First-principles data

compound & space group & method & remark & highest Γ-point phonon frequency [cm^-1] & measured \\
\hline
BiGaSe3 & C2/m & r2SCAN+rVV10 & without LO-TO splitting & 264 & - \\
SmTaO4 & P2_1/c & DFT (r2SCAN) & without LO-TO splitting & 864 & - \\
TlAlO2 & R32 & DFT (r2SCAN) & without LO-TO splitting & 875 & - \\
TeO2 & P2_12_12_1 & r2SCAN+rVV10 & without LO-TO splitting & 812 & TeO2 (P43212): highest zone-centre phonon = 786 cm⁻¹ (single crystal, 85 K, Raman scattering) \\
cubic perovskite CsHgF3 & - & DFT (r2SCAN) & without LO-TO splitting & 353 & - \\
Na3TlF6 & R3 & r2SCAN+rVV10 & without LO-TO splitting & 455 & - \\
Pb3TiO6 & Pm & DFT (r2SCAN) & without LO-TO splitting & 867 & - \\
RbTl2Cr3O12 & C2/m & r2SCAN+rVV10 & without LO-TO splitting & 1028 & - \\
LiGeI3 & R3c & r2SCAN+rVV10 & without LO-TO splitting & 228 & - \\
Na4SnO3 & Cc & DFT (r2SCAN) & without LO-TO splitting & 598 & - \\
SrB6O10 & P3_1 & r2SCAN+rVV10 & without LO-TO splitting & 1487 & - \\
BaS2O3 & Pnma & hybrid DFT (HSE06) & without LO-TO splitting & 1191 & - \\
K3Sc2V3O12 & Ia-3d & DFT-PBEsol & without LO-TO splitting & 918 & - \\
Lu2CCl2 & R-3m & r2SCAN+D4 & without LO-TO splitting & 561 & - \\
KCaCoH6 & F-43m & DFT (r2SCAN) & without LO-TO splitting & 1822 & - \\
Rb2Sr(CO3)2 & R-3m & DFT (r2SCAN) & without LO-TO splitting & 1417 & - \\